Calculated properties

Sc9Al3O2 in P-3m1, -2.4% uniaxial strain along [11-20] / MACE-MPA-0 (machine-learned potential) / strain-induced change in total energy: 4.481 meV per atom / uniaxial stress σ (positive in tension): -3.288 GPa
OsGaO4 in P2_1/c, +1% biaxial (100) strain at constant perpendicular cell length / v2-sregTM / near-Fermi-level density of states (DOS, window half-width ≈ 0.4 eV): 0.553 states/eV per atom
LaRhPtSi2 in P4/nmm / SevenNet-l3i5 (machine-learned potential) / volume: 18 A^3/atom
Cs2Li2NiPdSe4 in Pmm2 / PET-OMat-S (machine-learned potential) (remark: without LO-TO splitting) / highest Γ-point phonon frequency: 384 cm^-1
Mn3B7O13Br in F-43c, spins parallel / DFT-r2SCAN / volume: 10 A^3/atom; vs observed: Mn3B7O13Br (Pca21): volume = 9.70 Å³/atom (diffraction)
ZnMg3S4 in P-43m / MACE-MPA-0 (machine-learned potential) / volume: 25 A^3/atom
Co2Cu5Al in R-3m / DFT-PBEsol / cell length a: 2.538 Å / c: 49.48 Å / crystal density: 8.347 g/cm^3 / nearest-neighbor distance averaged over all atoms: 2.512 Å / shortest Cu nearest-neighbour distance: 2.500 Å / maximum first-shell Cu–neighbour separation r_max: 2.577 Å
Zn3SnHg2S6 in P1, under uniaxial strain of -3.6% in the [100] direction, other dimensions fixed / DFT-PBEsol / strain-induced change in total energy: 8.876 meV per atom / uniaxial stress σ (positive in tension): -3.475 GPa
Nb2Ga in I4/mmm / DFT-r2SCAN / Debye temperature from elastic constants: 367.7 K
Sr2FeZnO6 in Fm-3m / WC / magnetic moment per atom: 0.4 μB per atom
InAlAs2 in P3m1 / MACE-MPA-0 (machine-learned potential) / volume: 26 A^3/atom
PbBr2 in R-3m / DFT (LDA) (remark: doubtful) / m_h* (harmonic average over directions): 1.116 m_0
Ti5Pd in P4/mmm / DFT-r2SCAN / cell length a: 2.919 Å / c: 11.78 Å / crystal density: 5.723 g/cm^3 / nearest-neighbor distance averaged over all atoms: 2.820 Å / shortest Pd nearest-neighbour distance: 2.773 Å / maximum first-shell Pd–neighbour separation r_max: 2.919 Å
Sn3S in Pmm2 / rMS-RPBEl / R at 589 nm: 56.84 % / refractive index n (λ = 589 nm): 2.859 / extinction coefficient k at 589 nm: 3.407 / refractive index n (λ = 193 nm): 0.879 / extinction coefficient k at 193 nm: 2.067
Zn4SSe3 in Amm2 / DFT-r2SCAN / m_h* (harmonic average over directions): 0.306 m_0
Cd3ZnS2Te2 in P3m1 / DFT-r2SCAN / electron effective mass: 0.13 m_0
In2ZrCl6 in P-3m1 / r²SCAN+rVV10 / electron effective mass: 0.91 m_0
Hg2Cd4S3Se3 in P3m1, +0.8% biaxial strain in the (0001) plane / DFT-PBEsol / calculated E_g: 0.0 eV
TaOI3 in C2/m / HSE06+D3(BJ) / calculated E_g: 1.8 eV
MnCu2NiTe4 in P-42m / BEEF-vdW / near-Fermi-level density of states (DOS, window half-width ≈ 0.4 eV): 0.676 states/eV per atom / largest local magnetic moment (spin contribution): 3.325 Bohr magnetons
Ag9Au in P4/m / DFT-r2SCAN / volume: 17 A^3/atom
K4NiPtSe4 in Cm / DFT-HSE06 / calculated E_g: 2.1 eV
CdS in R3m, at 4.5 GPa / Stillinger-Weber (force field) / volume: 23 A^3/atom; vs observed: CdS (F-43m) at ambient pressure: volume = 24.81 Å³/atom (diffraction)
Ba2TiSnO6 in P4/mmm, [001], [110] shear strain component = +5.4% / rigid-ion Morse (force field) / strain-induced change in total energy: 13.69 meV per atom / τ_shear: 6.071 GPa
Ti4PbSiN2 in P2/m / DFT-r2SCAN / formation energy per atom: -1.1 eV per atom
Au5Zn4Si in P4/mmm / PET-OMat-S (machine-learned potential) / formation energy per atom: -0.1 eV per atom
ScAuSn in P-6m2 / DFT-PBEsol / lowest optical phonon frequency at Γ (imaginary shown as negative): 40.64 cm^-1
PbGeSi in P-3m1, on the lattice of SnGeSi / DFT-r2SCAN / calculated E_g: 0.0 eV
C8H16N2O8S2 in P-1, at 6 GPa / rVV10 (remark: doubtful: the cell isn't fully relaxed) / volume: 8 A^3/atom; vs observed: C8H16N2O8S2 (P-1) at ambient pressure: volume = 9.32 Å³/atom (295 K, diffraction)
Hg4SSe2Te in P-4m2 / DFT (LDA) (remark: doubtful: it includes the strain energy of another functional's geometry) / formation energy per atom: -0.2 eV per atom
Na5CuO2Te in P4/mmm / DFT-HSE06 / calculated minimum direct energy gap: 2.842 eV
Pb3Ag2Zn2P4 in P-3m1 / AM05 (remark: doubtful: it includes the strain energy of another functional's geometry) / formation energy per atom: 0.0 eV per atom